Simulation summary

Formula & Space group & Method & Remark & Calculated band gap [eV] & observed \\
\hline
rhombohedral LiIn2S3Br & No. 166 & HSE06 hybrid DFT & - & 2.7 & - \\
monoclinic ScSbS3 & No. 11 & HSE06 hybrid DFT & - & 1.4 & - \\
orthorhombic dicalcium germanide & No. 62 & r²SCANh & - & 1.0 & - \\
In31AlN32 & Pm-3m & r²SCANh & - & 1.1 & - \\
Ga2GeS & Pna21 & HSE06 hybrid DFT & - & 1.6 & - \\
Bi3ScS6 & R-3 & HSE06 with spin-orbit coupling & - & 1.8 & - \\
G-phase Ti6Ni7Al16 & - & r2SCAN meta-GGA & - & 0.0 & - \\
hexagonal YZn3P3 & No. 194 & an optimally tuned hybrid with spin-orbit coupling & - & 0.8 & - \\
tetragonal Ta2OsB2 & No. 128 & r2SCAN meta-GGA & - & 0.0 & - \\
orthorhombic NaAl(CO3)F2 & No. 74 & HSE06 hybrid DFT & - & 6.8 & - \\
monoclinic CaZrSi2O7 & No. 5 & HSEsol & - & 6.7 & - \\
wolframite-type magnesium molybdate & - & DD-r²SCANH with spin-orbit coupling & - & 4.7 & MgMoO4 (C2/m): band gap 4.97 eV (single crystal, optical absorption edge) \\
Bi15Sc16AlO48 & R3 & r²SCANh & - & 4.2 & - \\
monoclinic Ca2CdAs2 & No. 8 & HSE06 hybrid DFT & - & 1.4 & band gap 1.0 eV (UV/vis absorption) \\
orthorhombic CuScS2 & No. 62 & r2SCAN meta-GGA & - & 1.4 & CuScS2 (P3m1): band gap 1.8 eV (optical absorption) \\
tetragonal praseodymium vanadate & No. 141 & HSE06 hybrid DFT & 4f levels left out & 4.5 & band gap 3.06 eV (optical absorption) \\